First-principles data

With r2SCAN+U, we obtain for FeVO₄-I a volumetric swelling on lithium uptake of -0.3 %, an average open-circuit voltage (OCV) for Li insertion of 2.86 V, a ΔE vs. competing phases (Li-filled host) of 25 meV atom⁻¹, an incorporated Li content x (atoms/f.u.) of 0.33 and a mean binding energy of lithium atoms in the host's interstices of 2.86 eV.

Calculations on MgAl2SiO6 [R3] with r2SCAN+rVV10 yield a calculated density of 3.95 g cm⁻³, a decomposition energy ΔE_d (compound minus competing phases) of 79 meV atom⁻¹ and an energy of cohesion of 6.29 eV per atom.

With r2SCAN+U+rVV10, we obtain for Cu₂(HCO₃)(NO₃)₃ [P2₁] an elastic shear modulus of 13 GPa and an elastic modulus (E) of 34 GPa.

With DFT (r2SCAN), we obtain for the lutetium scandium carbide LuScC [R3] an average volume per atom of 19.0 Å^3/atom.

Calculations on LuSc₂₂MoSe₂₄S₂₄ [P1] with hybrid DFT (HSE06) yield a calculated band-gap energy of 1.80 eV.

With an optimally tuned hybrid (PBE-based), we obtain for Ag3TaTe3Se [R3m] a SR exact-exchange weight from optimal tuning of 26.6 % and a spread of the WF selected for tuning of 3.40 Å².

Calculations on h-BN-type ZnO [P6₃/mmc] with DFT (LDA) yield an average volume per atom of 10.9 Å^3/atom. Measurements on ZnO (P63mc) find a volume of 11.80 Å³/atom (diffraction).

With the study of a defect (r2SCAN, against HSE06's band edges), we obtain for N_{O} in lanthanum neodymium oxide La₅Nd₃O₁₂ [P3m1] a defect formation energy (DFE) with E_F at the center of the band gap, under defect-favoring growth conditions of 1.19 eV.

Calculations on BaSrTaNbO₇ [Cm] with DFT (r2SCAN) yield a total magnetic moment per atom of 0.00 μ_B/atom.

Calculations on the cesium scandium indium telluride Cs₂Sc₁₅In₁₅Te₃₂ [R3̄m] with r2SCAN+rVV10 yield an E_form of -0.97 eV per atom.

With r2SCAN+rVV10, we obtain for Yb3SiO [Pnma] a calculated density of 9.49 g cm⁻³, a decomposition energy ΔE_d (compound minus competing phases) of -15 meV atom⁻¹, an energy of cohesion of 4.57 eV per atom and an electronic DOS g(E_F) of 0.38 per eV per atom.

Calculations on intermetallic TaGa₂Al [I4/mmm] with DFT (r2SCAN) yield an E_form of -0.23 eV per atom.

With r2SCAN+rVV10, we obtain for intermetallic Sr₂HgBi [P4/mmm] a calculated density of 7.43 g cm⁻³, a decomposition energy ΔE_d (compound minus competing phases) of 42 meV atom⁻¹, an energy of cohesion of 2.66 eV per atom and an electronic DOS g(E_F) of 0.22 per eV per atom.

With r2SCANh, we obtain for Ca15Zn4GeO20 [P1] a calculated density of 3.97 g cm⁻³ and a decomposition energy ΔE_d (compound minus competing phases) of 101 meV atom⁻¹.

With DFT (r2SCAN), we obtain for the zirconium lead carbide Zr₆Pb₃C₄ [P6̄m2] an average volume per atom of 17.9 Å^3/atom.

With DFT (r2SCAN), we obtain for the lutetium molybdenum oxide Lu₂Mo₃O₁₂ [C2/c] an average volume per atom of 12.9 Å^3/atom.

Calculations on Sc₄AsSe₃ [P3̄m1] with DFT (r2SCAN) yield a total magnetic moment per atom of 0.00 μ_B/atom.

Calculations on intermetallic Fe₂Al [P3̄m1] with DFT (r2SCAN) yield a total magnetic moment per atom of 1.58 μ_B/atom.

With DFT (r2SCAN), we obtain for intermetallic NbNi₂ [Immm] a calculated density of 9.09 g cm⁻³, a decomposition energy ΔE_d (compound minus competing phases) of 48 meV atom⁻¹, an energy of cohesion of 5.43 eV per atom and an electronic DOS g(E_F) of 0.69 per eV per atom.

Calculations on intermetallic TiPd₄Zn₃ [I4/mmm] with DFT (r2SCAN) yield a bulk modulus B of 164 GPa.

Calculations on Cu₆B₃CN₄ [P3m1] with r2SCAN+rVV10 yield a calculated density of 6.58 g cm⁻³, an energy of cohesion of 5.33 eV per atom and an electronic DOS g(E_F) of 0.194 per eV per atom.

With r2SCAN+rVV10, we obtain for CaPbTeO₆ [P4₂nm] an average volume per atom of 13.2 Å^3/atom.

With DFT (r2SCAN), we obtain for the (010) surface plane of titanium ruthenium aluminum silicide Ti₃Ru₆AlSi₂ [Immm] a specific surface energy of 2.47 J m-2.

Calculations on BN [P63mc] with r2SCAN+D4 yield a calculated band-gap energy of 6.09 eV. As measured, BN (hexagonal, P63/mmc) has a band gap of 6.4 eV (approximate).

Calculations on the cesium strontium nickel germanide Cs₂SrNi₄Ge₄ [I4/mmm] with r2SCAN+rVV10 yield an average volume per atom of 26.6 Å^3/atom.

Calculations on the titanium vanadium gold nitride Ti₂V₂Au₆N₃ [R3̄m] with DFT (r2SCAN) yield a maximum local moment m_max of 1.05 Bohr magnetons, a μ_0M_s of 0.00 T, a Fermi-level spin polarization magnitude of 0.00 % and an E(lowest non-FM order) − E(FM) of -65 meV per magnetic atom.

With r2SCAN+rVV10, we obtain for the zinc hafnium nitride ZnHfN₂ [P3m1] a calculated density of 9.43 g cm⁻³, a decomposition energy ΔE_d (compound minus competing phases) of -68 meV atom⁻¹ and an energy of cohesion of 5.74 eV per atom.

Calculations on Sc8Zr4Co2Ru3Al [Immm] with DFT (r2SCAN) yield a bulk modulus B of 96 GPa.

With DFT (r2SCAN), we obtain for NiAl2S3 [Cmc21] a total magnetic moment per atom of 0.00 μ_B/atom.

With RPBE, we obtain for the (10-12) surface of ScCuSn [P63mc] a RPBE-calculated hydrogen adsorption energy ΔE_H* of -0.65 eV.

Calculations on the yttrium hafnium nitride Y₂Hf₃N₆ [C2/m] with DFT (r2SCAN) yield a calculated band-gap energy of 0.85 eV.

Calculations on the strontium platinum oxide Sr₄PtO₆ [Cmce] with DFT (r2SCAN) yield a total magnetic moment per atom of 0.00 μ_B/atom.